Simulation summary

crystal  symmetry  system  method  remark  result  observed
V3MoO8  C2/m  (001)-plane biaxial strain: -0.75%  HSE06  -  largest spin moment on one atom 1.352 μB  -
Li2NaF3  Immm  -  GGA-PBEsol  -  lattice constant a 2.946 Å; lattice constant b 4.355 Å; lattice constant c 8.995 Å; density 2.701 g/cm³; mean distance to the nearest neighbour 2.020 Å; shortest distance from Na to its first shell of neighbours 2.177 Å  -
3R-MoS2  R3m  at a pressure of 2 GPa  vdW-DF-C09  without LO-TO splitting  highest zone-center phonon frequency 466 cm⁻¹  MoS2 (P63/mmc) at ambient pressure: highest zone-centre phonon = 470 cm⁻¹ (300 K, infrared reflectivity)
Fe4ZnMgO8  R3m  -  PBE+U  -  largest spin moment on one atom 4.270 μB  -
TiHfSr2O6  Amm2  -  MACE-MPA-0 (machine-learned potential)  -  lowest optical phonon at the zone centre (negative if imaginary) 69.57 cm⁻¹  -
WSb2  Pnnm  -  LDA  -  density of states within about 0.2 eV of the Fermi level 0.811 states/eV per atom  -
AgCrS2  R3m  -  GGA-PBE  -  largest spin moment on one atom 2.886 μB  ordered moment = 2.66 μB (for Cr, 1.5 K, neutron powder diffraction)
wurtzite CdTe  -  -  GGA-PBEsol  -  density 5.884 g/cm³; mean distance to the nearest neighbour 2.801 Å; lattice constant a 4.569 Å; lattice constant c 7.495 Å; mean distance from the Te site to its 4 nearest neighbours 2.802 Å  density = 5.9 g/cm³ (wurtzite, 300 K), a = 4.57, c = 7.47 Å
cubic BaSnO3  Pm-3m  -1.5% uniaxial strain along [001]  revPBE  doubtful  hole mass (harmonic mean over directions) 1.044 m_e  -
tetrataenite (FeNi)  -  (001)-plane biaxial strain: -2%  r²SCAN  -  net magnetic moment 1.7 μB per atom  unstrained FeNi (alloy, Fm-3m): saturation moment per atom = 1.64 μB (magnetic induction)
InZn2AgSe4  Cm  -  GGA-PBE  -  lattice constant a 14.01 Å; lattice constant b 4.173 Å; lattice constant c 7.264 Å; density 5.306 g/cm³; mean distance to the nearest neighbour 2.516 Å; β of the conventional cell 99.45 °  -
VMo2Ta3C6  Pm  -4.5% biaxial strain in (100), no Poisson relaxation  SevenNet-0 (machine-learned potential)  -  energy relative to the unstrained cell 99.17 meV/atom; mean in-plane stress, positive in tension -37.30 GPa  -